triclinic C5H4N2O3S2 (P-1) (at 4 GPa) was studied in r²SCAN+D3(BJ) (remark: doubtful: the cell isn't fully relaxed), where its average volume per atom equals 9.4 Å³/atom. Experiment gives C5H4N2O3S2 (P-1) at ambient pressure a volume of 11.38 Å³/atom (293 K, diffraction).
α-N (Pa-3) was studied in SCAN+rVV10, where its average volume per atom equals 19.0 Å³/atom.
Within HSE06+D3, monoclinic Ga8Te5Se3 (Pm) (Pm order with 47% unlike pairs) (remark: doubtful: the cell may not be fully relaxed) is found to have an average volume per atom of 28.4 Å³/atom.
Within r²SCAN+rVV10, InFeGaF6 (C2) is found to have an average volume per atom of 15.9 Å³/atom.
trigonal CuCoAgIr (P3m1) was studied in DFT (r2SCAN), where its average volume per atom equals 13.7 Å³/atom.
Within DFT (r2SCAN), Cs2BaSrTe2F2 (P4mm) (at 3 GPa) is found to have an average volume per atom of 30.3 Å³/atom.
trigonal H2Ca2O3 (P-3m1) was studied in rev-vdW-DF2, where its average volume per atom equals 12.0 Å³/atom.
Within rev-vdW-DF2, rhombohedral COSe (R3m) (at 2 GPa) is found to have an average volume per atom of 19.3 Å³/atom.
monoclinic Ca3La6BC2Sn3 (C2/m) was studied in MACE-MPA-0 (machine-learned potential), where its average volume per atom equals 27.6 Å³/atom.
Within DFT (PBEsol), orthorhombic CdCu2GeTe4 (Fmm2) is found to have an average volume per atom of 28.1 Å³/atom.
Within PET-OMat-S (machine-learned potential), La3RuSn (Pm-3m) (at 1 GPa) is found to have an average volume per atom of 31.8 Å³/atom.
Ti2PtNiSi2 (R3m) (+2.4% uniaxial strain along [11-20]) was studied in LAK, where its average volume per atom equals 16.1 Å³/atom.
Within DFT (r2SCAN), orthorhombic Au3Pd4V (Fmmm) (-1% biaxial strain in the (001) plane) is found to have an average volume per atom of 15.7 Å³/atom.
monoclinic C2H5NO2 (P21) (at 4 GPa) was studied in r²SCAN+D3(BJ), where its average volume per atom equals 6.7 Å³/atom. Experimentally, C2H5NO2 (P21) at ambient pressure has a volume of 7.74 Å³/atom (100 K, diffraction).
tetragonal GaCo2Ta (P4/mmm) was studied in DFT (PBEsol), where its average volume per atom equals 12.8 Å³/atom. As measured, GaCo2Ta (Fm-3m) has a volume of 12.99 Å³/atom (diffraction).
tetragonal CdAu2GeTe4 (I-42m) was studied in GAM, where its average volume per atom equals 34.7 Å³/atom.